Simulation summary

At the PBEsol+D3(BJ) level, monoclinic Ga$_{2}$In$_{2}$Se$_{3}$Te (Pm) (remark: doubtful: the gap is so narrow that the bands may be inverted) shows a hole mass (harmonic mean over directions) of 0.090 m_e.
According to GGA-PBE, ScInAl2N4 (Pm) (remark: doubtful) has a hole mass (harmonic mean over directions) of 4.193 m_e.
At the LDA level, tetragonal CdCs$_{2}$Cl$_{3}$F (I4mm) shows a hole mass (harmonic mean over directions) of 0.935 m_e.
At the PBE+D3(BJ) level, Cd2Al4Se5S3 (Cm) (remark: doubtful) shows a hole mass (harmonic mean over directions) of 0.607 m_e.
According to LDA, rhombohedral Nb$_{3}$TaLi$_{2}$Na$_{2}$O$_{12}$ (R3) has a hole mass (harmonic mean over directions) of 2.429 m_e, a shear modulus (Hill average) of 70.79 GPa, a Young's modulus (Hill average) of 177.8 GPa, an elastic constant C11 of 217.3 GPa, an elastic constant C12 of 60.30 GPa and an elastic constant C13 of 76.55 GPa.
At the GGA-PBE level, cubic SnTiPbSrO$_{6}$ (F-43m) (remark: doubtful) shows a hole mass (harmonic mean over directions) of 1.352 m_e.
According to r2SCAN+D3(BJ), trigonal GeSSe (P3m1) (remark: doubtful) has a hole mass (harmonic mean over directions) of 0.530 m_e.
At the GGA-PBEsol level, monoclinic InScSi$_{2}$O$_{7}$ (C2) shows a hole mass (harmonic mean over directions) of 2.184 m_e.
As measured, WS2 (single layer, P63/mmc) has a hole mass of 0.4 m_e (monolayer, film, 110 K, ARPES). According to optB88-vdW, 3R-WS$_{2}$ (R3m) has a hole mass (harmonic mean over directions) of 0.668 m_e.
According to GGA-PBE, monoclinic InSc$_{3}$Si$_{4}$O$_{14}$ (C2) (remark: doubtful) has a hole mass (harmonic mean over directions) of 2.996 m_e.
According to r2SCAN+D3(BJ), a sheet of 2H-SnS2 (P-3m1) (1 layer) has a hole mass (harmonic mean over directions) of 0.461 m_e.
According to GGA-PBE, rhombohedral InAl$_{5}$Sc$_{2}$O$_{12}$ (R3) has a hole mass (harmonic mean over directions) of 2.624 m_e.
According to PBE+D3(BJ), a 2D sheet of trigonal Sn$_{3}$GeS$_{4}$Se$_{4}$ (P3m1) (2 monolayers) (remark: doubtful) has a hole mass (harmonic mean over directions) of 0.405 m_e.
At the r²SCAN level, LiPSe2 (Cc) shows a hole mass (harmonic mean over directions) of 0.607 m_e.
At the GGA-PBEsol level, orthorhombic CdMg$_{4}$O$_{5}$ (Immm) shows a hole mass (harmonic mean over directions) of 1.776 m_e.
According to GGA-PBEsol, monoclinic Sr$_{3}$BaSi$_{4}$N$_{8}$ (Cm) has a hole mass (harmonic mean over directions) of 0.826 m_e and an energy of mixing from BaSiN2 and SrSiN2 in the Cmce structure of 10.87 meV/atom.